HfTi₃Si₈ (Amm2), (100) plane strained biaxially by -3%, remaining dimensions unchanged / DFT-LDA / computed band gap: 0.00 eV
WMo₇ (P2/m), (100)-plane biaxial strain: -2.4% / DFT-LDA (remark: doubtful) / energy relative to the unstrained cell: 24.53 meV/atom
rock salt germanium monoselenide, P = 2 GPa / rVV10 / volume: 22.8 Å³/atom; vs experiment: GeSe (Pnma) at ambient pressure: volume = 22.57 Å³/atom (diffraction)
Ag₅CuSn₂ (Pm), -2% [010] uniaxial strain / GGA-PBE / density of states within about 0.4 eV of the Fermi level: 0.259 states/eV per atom
silicon monophosphide, ultrathin sheet, biaxially strained in plane by +2% / DFT-LDA / computed smallest direct gap: 1.558 eV
Ti₂MoNi (P4/mmm) / MACE-MPA-0 (machine-learned potential) / volume: 14.8 Å³/atom
rhombohedral caesium germanium chloride, +1.5% [1-100] uniaxial strain / GGA-PBE / energy relative to the unstrained cell: 0.199 meV/atom / uniaxial stress, positive in tension: 0.173 GPa
HfVO₄ (Pmc2₁) / PET-OMat-S (machine-learned potential) (remark: without LO-TO splitting) / top optical phonon: 938 cm-1